crystal, space group, theory, calculated VBM–CBM gap [eV], experiment
KNaTeS2, Cmc21, GW (G0W0@r2SCAN), 2.14, -
Th2O2NF, P-4m2, HSE06 hybrid DFT, 4.69, -
TiMoRe, P-3m1, r2SCAN meta-GGA, 0.00, -
AcGa₂, P6/mmm, r2SCAN+rVV10, 0.00, -
Rb₂Te₂, P-62m, HSE06 hybrid DFT, 1.18, -
ScAlF6, R-3, HSE06 hybrid DFT, 9.41, -
TaRuP, F-43m, HSE06 hybrid DFT, 1.24, -
KAsF₆ (potassium hexafluoroarsenate), R-3, HSE06 hybrid DFT, 8.27, -
CsLa2CuTeS3, Cmcm, HSE06 hybrid DFT, 2.29, -
MgCdTi₂O₆, R3, HSE06 hybrid DFT, 4.90, -
Bi₂O₃ (bismuth oxide), Iba2, G0W0 with spin-orbit coupling, 3.14, Bi2O3 (phase not stated): band gap = 2.8 eV (n-type)
CsAsS₂O₈, P1, HSE06 hybrid DFT, 6.03, -
Tl₃PS₄ (thallium tetrathiophosphate), I-43m, HSE06 hybrid DFT, 2.66, "Tl3PS4 (Pnma): band gap = 2.2 eV (from P K emission and absorption edges, error 0.3 eV, X-ray emission and absorption)"
CdGeP₂S₆, R3, GW (G0W0@r2SCAN), 2.98, -
KICl₂ (potassium dichloroiodate), Pnnm, r2SCAN+rVV10, 2.35, -
cubic germanium monosulfide, Fm-3m, HSE06 hybrid DFT, 0.08, GeS (Pnma): band gap = 1.8 eV (300 K)
Na₂Si₂O₅ (sodium disilicate), Ccc2, DD-RSH-CAM, 9.48, -
mullite-type Bi₂Al₄O₉, -, an optimally tuned hybrid with spin-orbit coupling, 4.93, -
LaMnO₃ (lanthanum manganite), Imma, r2SCAN meta-GGA, 0.00, "LaMnO3 (perovskite, Pnma): band gap = 1.1 eV (optical measurements)"
KAuBr₂, I4/mcm, HSE06 hybrid DFT, 3.46, -
HBO2, R3, r2SCAN+rVV10, 6.99, -
AlI₃ (aluminum iodide), Pnma, HSE06 hybrid DFT, 3.90, -
SnS₈F₂, P1, r2SCAN meta-GGA, 2.45, -
W9Al2Si, Immm, r2SCAN meta-GGA, 0.00, -
BaYCuTe₃, Cmcm, HSE06 hybrid DFT, 1.23, -
LiTiCoSi, F-43m, r2SCAN+rVV10, 1.53, -
RaBaPd, P2₁3, r2SCAN+rVV10, 0.00, -
Hg₂GeSe₄, Pc, HSE06 hybrid DFT, 1.24, "Hg2GeSe4 (I-4): band gap = 1.17 eV (powder, UV-vis diffuse reflectance)"
Bi2NiFeO6, R3, r2SCAN+U, 0.79, -
CsAgSi₂Cl₆, Fm-3m, HSE06 hybrid DFT, 0.00, -
Ag₂PbSiS₄, Ama2, r2SCAN meta-GGA, 1.74, Ag2PbSiS4 (orthorhombic): band gap = 1.87 eV
GeNbS4, P-3m1, r2SCAN meta-GGA, 0.00, -